Calculated properties

According to r²SCAN+D4, K2S (Fm-3m) has an atomic volume of 33.5 Å³ per atom. Experiment gives K2S (Fm-3m) a volume of 33.65 Å³/atom (diffraction). According to BEEF-vdW, hcp Mg (remark: the same as without the splitting, since it has no polar mode) has a maximum Gamma-point phonon wavenumber with the LO-TO correction of 234 cm⁻¹. According to r²SCAN0, CePt (Cmcm) has a μ_spin(Ce) of 1.06 Bohr magnetons. According to LC-ωPBE, alpha-Bi2Mo3O12 (on the r2SCAN structure) has a calculated smallest direct band-gap energy Eg,dir of 8.71 eV. In the lab, it shows a band gap of 2.88 eV.